Simulation summary

UAl3 [Pm-3m]; DFT (PBE); spin moment of U: 2.05 μB
inverse spinel NiFe2O4 [Imma]; r2SCAN+rVV10; cohesive energy: 5.36 eV per atom
KI [Fm-3m]; HSEsol; isotropic shear modulus: 6.33 GPa; isotropic Young's modulus: 16.2 GPa; isotropic Poisson's ratio: 0.279; elastic constant C11: 29.6 GPa; elastic constant C12: 3.5 GPa; elastic constant C13: 3.5 GPa; vs experimental value: shear modulus 6.21 GPa, Young's modulus 14 GPa, Poisson's ratio 0.283 (rock salt, single crystal, 300 K, Hill average of single-crystal constants, ultrasonic pulse), C11 26.68 GPa (rock salt, single crystal), C12 4.3 GPa (rocksalt)
rocksalt TmAs; B3LYP; lattice constant a: 5.791 Å; vs experimental value: a = 5.711 Å (diffraction)
Bi12GeO20 [I23]; optB86b-vdW; isotropic shear modulus: 34.0 GPa; isotropic Young's modulus: 86.1 GPa; isotropic Poisson's ratio: 0.266; elastic constant C11: 126 GPa; elastic constant C12: 29.2 GPa; elastic constant C13: 29.2 GPa; vs experimental value: shear modulus 34.95 GPa (cubic, single crystal, 295 K, Hill average of single-crystal constants, adiabatic, resonance), Young's modulus 82 GPa, Poisson's ratio 0.28, C11 128 GPa (single crystal, 300 K), C12 30.5 GPa (single crystal, 300 K)
D022 VPt3 [I4/mmm]; RPBE; volume: 15 Å³/atom; vs experimental value: volume 14.36 Å³/atom (diffraction)
alpha-Ce3Al; SCAN; longitudinal speed of sound: 3.12 km/s; transverse speed of sound: 1.78 km/s; Debye temperature: 194 K
epsilon-FeSi [P213]; PBE+D3; volume: 11 Å³/atom
tetragonal CsPb2Br5; r2SCAN0; volume: 35 Å³/atom
AlB2-type VB2 [P6/mmm]; r2SCAN+D3; energy of formation: -0.8 eV/atom; vs experimental value: formation enthalpy -203.67 kJ/mol (298 K)
C15 GdRh2; optB88-vdW; net moment: 2.3 μB/atom; vs experimental value: saturation moment per atom 2.27 μB (cubic Laves)
beta-PbO2 [P42/mnm]; RPBE; volume: 15 Å³/atom; vs experimental value: volume 13.88 Å³/atom (diffraction)
rocksalt NaBr; vdW-DF3-opt2; energy of formation: -1.6 eV/atom; vs experimental value: formation enthalpy -361 kJ/mol, or -1.87 eV/atom (cubic, 298 K)
GdPdBi [F-43m]; DFT-LDA; spin moment of Gd: 6.93 μB
D019 YAl3 [P63/mmc]; hybrid DFT (HSE06); volume: 20 Å³/atom
orthorhombic ZnSb, based on the r2SCAN crystal structure; DD-r2SCANH (remark: without spin–orbit coupling, which may invert its bands); calculated band gap: 0.5 eV; vs experimental value: band gap 0.5 eV (298 K)
CeMoO4Cl [Pc]; SCAN; energy of formation: -2.7 eV/atom
K2CuIn3Se6 [C2/c]; revPBE; volume: 32 Å³/atom; vs experimental value: volume 28.88 Å³/atom (293 K, diffraction)
cubic CsPbCl3; r2SCANh; elastic constant C33: 57.2 GPa; elastic constant C44: 5.5 GPa; elastic constant C66: 5.5 GPa; vs experimental value: C44 5.04 GPa (by ultrasound)
Cr5Ge3 [I4/mcm]; r2SCAN+rVV10 (remark: in its own antiferromagnetic order); net moment: 0.0 μB/atom
cubic spinel CdCr2O4, using r2SCAN+D4 cell and atomic positions; hybrid DFT (HSE06) (remark: on the structure from r²SCAN+D4, of the electrons alone, at long wavelengths); refractive index: 2.11; birefringence: 0.000
orthorhombic ZnGeN2; B3LYP; calculated least direct gap: 3.44 eV; vs experimental value: band gap 3.4 eV (direct)
Be2SiO4 [R-3]; MS2; lattice constant a: 12.458 Å; lattice constant c: 8.229 Å; vs experimental value: a = 12.45, c = 8.23 Å (phenakite)
L21 Co2VGa; optB86b-vdW; volume: 12 Å³/atom; vs experimental value: volume 12.08 Å³/atom (diffraction)